Computed values

We ran HSE06+D3(BJ) on C6H21GaN3P [No. 9] (remark: doubtful: the cell isn't fully relaxed) and found that its volume per atom is 9 A^3/atom. When Pt5S8Se2 [P-3m1] (+1% uniaxial strain along [1-100]) is calculated with r2SCAN+D3(BJ), the volume per atom is 19 A^3/atom. We ran RPA@PBEsol on intermetallic WMnFeGa [No. 216] (remark: doubtful: it includes the strain energy of another functional's geometry) and found that its heat of formation is -0.1 eV atom⁻¹. When Sn3Ge3STe5 [No. 8] is calculated with r2SCAN meta-GGA, the hole conductivity effective mass (directional harmonic mean) is 0.241 m0. When YWO4 (yttrium tungsten oxide) [No. 65] is calculated with DFT (PBEsol), the heat of formation is -2.7 eV atom⁻¹. We ran DFT (PBEsol) on Cu4CoSn2S7 (copper cobalt tin sulfide) [No. 5] (remark: not the ground state) and found that its volume per atom is 19 A^3/atom. We ran PET-OMat-S (machine-learned potential) on Zr5GaGe2 (zirconium gallium germanide) [No. 140] and found that its heat of formation is -0.7 eV atom⁻¹. When cobalt digermanide (CoGe2) [No. 136] is calculated with HSE06 hybrid DFT, the volume per atom is 16 A^3/atom. When V4N (vanadium nitride) [No. 221] (-0.5% biaxial strain in the (110) plane) is calculated with HSE06 hybrid DFT, the volume per atom is 12 A^3/atom. When intermetallic Mg4La2AuAg [No. 38] (Amm2 order with 44% unlike pairs) is calculated with MS-PBEl (remark: doubtful: it includes the strain energy of another functional's geometry), the heat of formation is -0.4 eV atom⁻¹. When Al4SnSiTe2 [I-4] (on the lattice of Al4SnSiSe2) is calculated with mBEEF, the effective mass of electrons is 0.31 m0. When Sn5S2Se2Te [No. 160] (+1.6% biaxial strain in the (10-10) plane) is calculated with r2SCAN meta-GGA, the volume per atom is 28 A^3/atom. When intermetallic Fe2Ni3Cu [No. 123] (-1.5% biaxial strain in the (110) plane) is calculated with SevenNet-0 (machine-learned potential), the volume per atom is 11 A^3/atom. When Na2ThSb2 [P-3m1] is calculated with DFT (PBEsol), the wavenumber of the lowest-lying optical phonon at the Brillouin zone centre (negative if imaginary) is 93.02 cm^-1. When intermetallic Ti5Ru3 [No. 123] is calculated with PET-OMAD-S (machine-learned potential), the GH is 86.08 GPa, the Young's modulus (Voigt–Reuss–Hill average) is 220.3 GPa, the elastic stiffness c11 is 334.0 GPa, the elastic stiffness c12 is 83.74 GPa, the elastic stiffness c13 is 98.15 GPa and the elastic stiffness c33 is 276.9 GPa. We ran HSE06 hybrid DFT on Lu4InGaN2 (lutetium indium gallium nitride) [No. 187] and found that its volume per atom is 19 A^3/atom. We ran r2SCAN meta-GGA on Zn3HgS3Te [No. 160] (+1.6% biaxial strain in the (0001) plane, other dimensions held) and found that its energy relative to the unstrained structure is 4.743 meV per atom and its average of the two in-plane principal stresses (tension taken as positive) is 2.084 GPa. When intermetallic MnCo2Ni4Pt [No. 42] is calculated with MACE-MPA-0 (machine-learned potential), the volume per atom is 12 A^3/atom. We ran r2SCAN meta-GGA on intermetallic Ti3Cu2In3 [No. 189] (-0.8% biaxial strain in the (0001) plane) and found that its volume per atom is 17 A^3/atom. We ran DFT-LDA on Mg4Pd3Cd [R-3m] (remark: doubtful: it includes the strain energy of another functional's geometry) and found that its heat of formation is -0.6 eV atom⁻¹. When C15H10O2 [P-1] (at 1 GPa) is calculated with PET-OMat-S+D3(BJ) (machine-learned potential), the wavenumber of the lowest-lying optical phonon at the Brillouin zone centre (negative if imaginary) is 50.51 cm^-1. When In2AsSb [P-4m2] is calculated with r2SCAN meta-GGA, the calculated density is 5.565 g/cm^3 and the average nearest-neighbor distance ⟨dNN⟩ is 2.715 Å. When Zr2TiS2Se4 [P3m1] is calculated with r2SCAN+rVV10, the volume per atom is 24 A^3/atom. We ran r2SCAN meta-GGA on digallium pentatelluride (Ga2Te5) [No. 87] (+3.38% shear strain between [001] and [100]) and found that its energy relative to the unstrained structure is 1.889 meV per atom and its τ is 0.542 GPa. When HgZn6Se7 (mercury zinc selenide) [No. 160] is calculated with r2SCAN meta-GGA, the effective mass of electrons is 0.10 m0. We ran r2SCAN-L on ZrPdAuIn [F-43m] (-2% biaxial strain in the (111) plane) and found that its average DOS within approximately ±0.2 eV of the Fermi level is 0.445 states/eV per atom, its average Fermi velocity is 5.709 10⁵ m/s, its energy relative to the unstrained structure is 12.03 meV per atom and its average of the two in-plane principal stresses (tension taken as positive) is -4.817 GPa. We ran vdW-DF on intermetallic Nb5WCo4 [No. 123] and found that its average DOS within approximately ±0.2 eV of the Fermi level is 1.242 states/eV per atom. When L12 HfPt3 [Pm-3m] is calculated with rSCAN, the volume per atom is 16 A^3/atom. Measurements on HfPt3 (P63/mmc) find a volume of 15.83 Å³/atom (diffraction). We ran DFT (PBEsol) on Al3InN2Sb2 [No. 35] and found that its reflectance (589 nm) is 44.18 %, its index of refraction at 589 nm is 2.859, its extinction coefficient k at 589 nm is 2.366, its index of refraction at 193 nm is 1.167 and its extinction coefficient k at 193 nm is 2.167. When Cu2SiTe3 [No. 8] (Imm2 order) is calculated with DFT-LDA, the average DOS within approximately ±0.4 eV of the Fermi level is 0.177 states/eV per atom. When C26H10F4S4 [P21/c] (at 1.5 GPa) is calculated with GAM (remark: doubtful: the k-points may have missed a band edge, or a crossing of bands), the hole conductivity effective mass (directional harmonic mean) is 4.581 m0. We ran mTASK on cadmium metasilicate (CdSiO3) [No. 14] (+2% uniaxial strain along [010]) (remark: doubtful) and found that its hole conductivity effective mass (directional harmonic mean) is 2.945 m0.